Calculated properties

At the HSE06@PBE level, trigonal ordered Cd0.5Zn0.5Se0.5Te0.5 [No. 156] shows a theoretical min. direct gap of 1.381 eV.
At the revPBE level, orthorhombic In3P2As [No. 44] shows a theoretical min. direct gap of 0.529 eV.
At the HSE06@PBE level, the trigonal AlGaInP3 (11-20) surface [No. 156] (slab thickness = 4.0 Å) shows a theoretical min. direct gap of 2.893 eV.
According to HSE06@PBE, a nanosheet of 4H-SnS2 (1 layer thick) has a theoretical min. direct gap of 2.665 eV. When bulk SnS2 (CdI2 type (C6), P-3m1) is measured, the smallest direct gap is 2.88 eV (direct transition, optical absorption).
At the RPBE level, orthorhombic ordered AlP0.2As0.8 [No. 44] shows a theoretical min. direct gap of 1.578 eV.
At the GGA-PBEsol level, the orthorhombic In2NP (110) surface [No. 26] (slab thickness = 16.6 Å) shows a theoretical min. direct gap of 0.431 eV.
According to HSE06@PBE, the (010) surface of Ta2O5 [Cmmm] (13.0 Å film) has a theoretical min. direct gap of 3.858 eV. Experimentally, bulk Ta2O5 (Amm2) has a band gap of 4.0 eV (powder, diffuse reflectance).
At the HSE03 level, a nanosheet of rhombohedral ZnSnSe2 [No. 160] (2L) shows a theoretical min. direct gap of 1.127 eV.
At the r²SCAN+D4 level, a sheet of InGaSe2 [P-3m1] (2 layers) shows a theoretical min. direct gap of 1.566 eV.
According to HSE06@PBE, the trigonal ordered In0.5Al0.5N (11-20) surface [No. 156] (slab thickness = 5.0 Å) has a theoretical min. direct gap of 1.684 eV. As measured, In0.5Al0.5N (alloy, wurtzite, P63mc) has an optical gap of 2.56 eV (film, sputtered on sapphire, degenerate n-type 10^20-10^21 cm-3, Burstein-Moss shifted).
At the GGA-PBE level, the rock-salt BaS (110) surface (slab thickness = 11.4 Å) shows a theoretical min. direct gap of 1.669 eV. As measured, bulk BaS (NaCl type, Fm-3m) has a smallest direct gap of 3.94 eV (single crystal, 2 K, direct gap at X point).
According to HSE06 hybrid DFT, the (110) surface of rock-salt PbTe [Fm-3m] (11.5 Å film) has a theoretical min. direct gap of 0.668 eV. In the lab, bulk PbTe (rocksalt, Fm-3m) shows a smallest direct gap of 0.32 eV (300 K).
At the HSE06@PBE level, a (010) slab of InI (≈12 Å thick, In → Na substitution at the outermost In sites) shows a theoretical min. direct gap of 1.908 eV.
According to HSE06@PBE, the tetragonal HfO2 (100) surface [No. 137] (slab thickness = 5.3 Å) has a theoretical min. direct gap of 4.130 eV. Measurements on bulk HfO2 (monoclinic, P21/c) find a smallest direct gap of 5.61 eV (powder, 300 K, diffuse reflectance).
According to GGA-PBE, the monoclinic ZnSiO3 (100) surface [No. 12] (slab thickness = 17.8 Å) has a theoretical min. direct gap of 1.325 eV.
According to HSE06@PBE, the (11-20) surface of Al2CTe [R3m] (5.5 Å film) has a theoretical min. direct gap of 0.934 eV.
According to HSE06@PBE, the orthorhombic ordered Ge0.5Si0.5O2 (110) surface [No. 20] (slab thickness = 15.2 Å) has a theoretical min. direct gap of 5.866 eV.
At the r2SCAN meta-GGA level, the (010) surface of Ag2S [Cmcm] (3.5 Å film) shows a theoretical min. direct gap of 2.726 eV. Experimentally, bulk Ag2S (α, acanthite, P21/c) has a band gap of 0.9 eV (300 K, direct).
At the HSE06 hybrid DFT level, the rhombohedral ordered Mg0.5Cd0.5S0.5Se0.5 (11-20) surface [No. 160] (slab thickness = 8.3 Å) shows a theoretical min. direct gap of 3.238 eV.
At the r²SCAN+D3(BJ)-ATM level, a nanosheet of monoclinic As2Te3 [No. 12] (3L) shows a theoretical min. direct gap of 0.626 eV. Measurements on bulk As2Te3 (C2/m) find a band gap of 1.0 eV (298 K).
According to HSE06 hybrid DFT, rhombohedral Bi2SSe2 [No. 166] has a theoretical min. direct gap of 0.568 eV.
At the GGA-PBEsol level, orthorhombic ordered Ga0.8Al0.2Sb [No. 44] shows a theoretical min. direct gap of 0.259 eV. Experiment gives Ga0.8Al0.2Sb (alloy, F-43m) a band gap of 0.94 eV (300 K, cast ingot, p-type 8.6e17 to 2.8e18 cm-3, optical).
According to HSE03, rhombohedral SnPbSSe [No. 160] has a theoretical min. direct gap of 0.322 eV.
At the r²SCAN+D3(BJ)-ATM level, a nanosheet of delta-GaSe (2L) shows a theoretical min. direct gap of 2.093 eV. Experiment gives GaSe (P63mc) a band gap of 3.0 eV (film, 2 layers, 77 K, scanning tunnelling spectroscopy).